[DFT-PBE] iron monosilicide (FeSi) (No. 194), initialized in the NiAs-type phase (remark: doubtful): volume = 11.6 Å³/atom
[DFT (LDA)] ordered Ge0.25Si0.75 (No. 115), (100)-plane biaxial strain: +3%: volume = 21.0 Å³/atom
[DFT-PBE] Mo5WN6 (No. 164): volume = 10.1 Å³/atom
[PET-OMat-S (machine-learned potential)] TaW3Mo2N6 (P3m1), -1.6% biaxial strain in the (0001) plane: volume = 10.2 Å³/atom
[DFT-PBEsol] zinc pyroarsenate (Zn2As2O7) (No. 12): volume = 11.9 Å³/atom [experimental value: Zn2As2O7 (C2/c): volume 12.13 Å³/atom (240 K, diffraction)]
[SevenNet-0+D3(BJ) (machine-learned potential)] Pb2SnTiO6 (Fm-3m), at 4.5 GPa: volume = 12.7 Å³/atom
[DFT-PBEsol] AgFe (No. 65): volume = 14.3 Å³/atom
[PET-MAD-S 1.6 (machine-learned potential)] Ta3As5 (Pmmm): volume = 17.1 Å³/atom
[DFT-PBE] HfWN2 (P-6), -2.25% biaxial strain in the (0001) plane: volume = 11.3 Å³/atom
[SevenNet-0 (machine-learned potential)] Al11NiTa4 (No. 21), (001)-plane biaxial strain: -1%: volume = 15.5 Å³/atom
[PET-MAD-S 1.6 (machine-learned potential)] AgGa2 (P4/mmm): volume = 17.9 Å³/atom
[DFT-PBEsol] ordered Hf0.5Zr0.5SnO4 (No. 115): volume = 14.0 Å³/atom
[AM05] ScBiAu2O4 (No. 164), (0001)-plane biaxial strain: +1.5%: volume = 16.2 Å³/atom
[SevenNet-0 (machine-learned potential)] ordered Mo0.5W0.5N (No. 156): volume = 10.3 Å³/atom
[SevenNet-l3i5 (machine-learned potential)] O3-sodium chromite (remark: not the ground state): volume = 10.7 Å³/atom
[GFN1-xTB (tight binding)] CSi3 (No. 115), at 9 GPa: volume = 15.1 Å³/atom
[DFT-r2SCAN] lithium indium telluride (LiInTe2) (No. 140): volume = 29.9 Å³/atom
[PET-MAD-S 1.6 (machine-learned potential)] V2Nb2CN3 (No. 44), under uniaxial strain of -1.5% in the [001] direction: volume = 9.8 Å³/atom
[PET-OMat-S (machine-learned potential)] VCoAsP (No. 156), at 1.5 GPa: volume = 13.6 Å³/atom
[PET-OMat-S (machine-learned potential)] BiCoMn (No. 62): volume = 17.9 Å³/atom
[DFT (LDA)] Cr3Se4 (C2/m), no spin: volume = 15.2 Å³/atom
[DFT-r2SCAN] indium oxide (In2O3) (No. 164): volume = 12.4 Å³/atom [experimental value: In2O3 (R-3c): volume 12.61 Å³/atom (diffraction)]
[DFT-PBE] PTaO4 (No. 65): volume = 11.4 Å³/atom
[DFT-PBE] FeKTe2 (No. 15): volume = 33.7 Å³/atom